Within the study of a defect (r2SCAN, against HSE06's band edges), Cr on the Ga site (Cr_{Ga}) in wurtzite gallium(III) nitride is found to have a defect formation energy at mid-gap under the most favorable growth conditions of 0.88 eV.
Within r2SCAN meta-GGA, Sr4AlSn5O16 (strontium aluminum tin oxide) (Cm) is found to have an atomic volume of 15 A^3/atom.
Within the study of a defect in DD-RSH-CAM (with r2SCAN+rVV10's lattice and size correction), H in an interstitial position (H_{i}) in alpha-tetraphosphorus trisulfide is found to have a DD-RSH-CAM acceptor ionisation energy of the defect, measured from the valence band edge of 2.55 eV, a min(E_T − E_V, E_C − E_T) for the deepest defect level in DD-RSH-CAM of 1.69 eV, an interstitial H donor level below the CBM (DD-RSH-CAM) of 1.69 eV and a DD-RSH-CAM defect formation energy of the +1 hydrogen interstitial at the valence band edge (relative to gaseous H2) of -0.34 eV.
A neutral vacancy on the Ni sublattice (V_{Ni}) in SrNi2Ge (strontium nickel germanide) (P6_3/mmc) was studied in r2SCAN meta-GGA, where its change in net spin moment caused by a single vacancy equals 0.00 μB.
Within r2SCAN meta-GGA, a (201) slab of Mg2O(SO4) (C2/m) is found to have a γ_surf of 0.6 J m⁻².
Within r2SCAN+rVV10, SrAlGeH (P3m1) is found to have a G of 45 GPa and a modulus of elasticity in tension of 106 GPa.
Within r2SCAN, against HSE06's band edges, H in an interstitial position (H_{i}) in TaNbO5 (tantalum niobium oxide) (Pnma) is found to have a donor ionization energy of 0.56 eV and an energy separation between the deepest defect level and the nearest band edge of 0.56 eV.
In experiments on NdGaSb2 (tetragonal, I41/amd), the density is 7.209 g/cm³ (single crystal, calculated from X-ray cell). NdGaSb2 (neodymium gallium antimonide) (I-42d) was studied in r2SCAN+rVV10, where its density equals 7.16 g/cm³, its formation energy with respect to competing phases equals 44 meV per atom and its D(E_F) equals 0.22 per eV per atom.
Ca on Ga's site in Ga2SiS (I-42d) was studied in r2SCAN, against HSE06's band edges, where its donor ionization energy equals 1.44 eV, its acceptor charge transition level referenced to the VBM equals 1.02 eV and its energy separation between the deepest defect level and the nearest band edge equals 1.02 eV.
Within r2SCAN+rVV10, a (110) slab of LiSc2Os intermetallic (Fm-3m) is found to have a vacuum work function of 3.8 eV.
LaWN3 (R3c) was studied in HSE06+D3, where its magnetic moment per atom equals 0.0 μ_B/atom.
In the lab, BiTaO4 (P-1) shows a band gap of 3.06 eV (powder, UV-vis diffuse reflectance). Within DD-RSH-CAM with spin-orbit coupling, beta-bismuth orthotantalate is found to have a calculated band gap of 4.4 eV.
Within RPBE, the (10-11) surface of HfZrN (P3m1) is found to have an energy of nitrogen adsorption with the revised Perdew–Burke–Ernzerhof (RPBE) functional of -2.73 eV.
Within r2SCAN+U, HfV2O6 (Pbcn) is found to have a heat of formation of -2.9 eV/atom.
Zr2Ni3Si (zirconium nickel silicide) (P6_3/mmc) was studied in r2SCAN meta-GGA, where its atomic volume equals 14 A^3/atom.
CaCd7Zn8Se8S8 (P1) was studied in r2SCAN meta-GGA, where its calculated band gap equals 1.2 eV.
Ti4BeN2 (titanium beryllium nitride) (Cmcm) was studied in DFT (PBEsol), where its density equals 4.77 g/cm³ and its D(E_F) equals 0.39 per eV per atom.
Within r2SCAN+rVV10, thallium tantalum selenide (I-43m) is found to have a density of 7.55 g/cm³, a formation energy with respect to competing phases of -40 meV per atom and an atomisation energy per atom of 3.95 eV/atom.
Mg8Ga16Te16Se15S (P1) was studied in HSEsol, where its atomic volume equals 28 A^3/atom.
Within r2SCAN meta-GGA, ScInS3 (scandium indium sulfide) (Cmc2_1) is found to have an ε_∞ (r2SCAN) of 5.93.
ordered Sr0.75Ca0.25S (Cmmm) was studied in r2SCAN+rVV10, where its density equals 3.42 g/cm³, its formation energy with respect to competing phases equals 14 meV per atom and its atomisation energy per atom equals 5.02 eV/atom.
Within the study of doping limits (r2SCAN+rVV10, against HSE06's band edges), MgAl2GeN4 (I-42m) is found to have an n-type doping limit below the conduction band minimum of 1.56 eV, a lowest Fermi level attainable by p-type doping, referenced to the VBM of 2.06 eV and a lower of the two doping limits, each measured into the gap from its band edge of 1.56 eV.
SrMg2N2 (strontium magnesium nitride) (P-3m1) was studied in HSE06 hybrid DFT, where its calculated band gap equals 3.0 eV.
Within PBEsol+U+V (U and V by linear response), KV3O7 (potassium vanadium oxide) (C2/m) (element: V) is found to have a largest atomic magnetic moment from PBEsol+U+V of 0.75 μB.
LiZnPS4 (I-4) was studied in r2SCAN meta-GGA, where its heat of formation equals -0.8 eV/atom.
A (110) slab of Eu3HgO (europium mercury oxide) (Pm-3m) was studied in r2SCAN+rVV10, where its vacuum work function equals 2.6 eV.
Ti2Ge3Si (C2221) was studied in r2SCAN meta-GGA, where its lowest Drude plasma frequency in any crystal direction equals 4.70 eV, its maximum plasma frequency over all directions equals 5.15 eV, its intraband plasma frequency for a-axis polarisation equals 5.15 eV, its plasma frequency for light polarized along b equals 4.70 eV, its c-axis plasma frequency equals 4.70 eV and its rms Fermi velocity equals 6.36 10⁵ m/s.
beta-zirconium chloronitride was studied in an optimally tuned hybrid (PBE-based), where its optimally tuned short-range exact-exchange fraction equals 14.1 % and its mean-square spread of the Wannier orbital chosen for optimal tuning equals 2.01 Å².
Mg2Sn2Sb3P (C2) (elements: metals) was studied in r2SCAN+rVV10, where its formation energy E_f of the most favorable swap defect between two different elements equals 0.64 eV.
Ag2HgGeTe3S (Cm) was studied in r2SCAN+rVV10, where its static permittivity ε_s in the screened Coulomb potential of a point charge equals 16.3.
A (301) slab of FePt8 intermetallic (I4/mmm) was studied in r2SCAN meta-GGA, where its r2SCAN molecular adsorption energy of H2S equals -0.90 eV.
Within r2SCAN meta-GGA, La3O3Se (C2/m) is found to have a calculated band gap of 0.3 eV.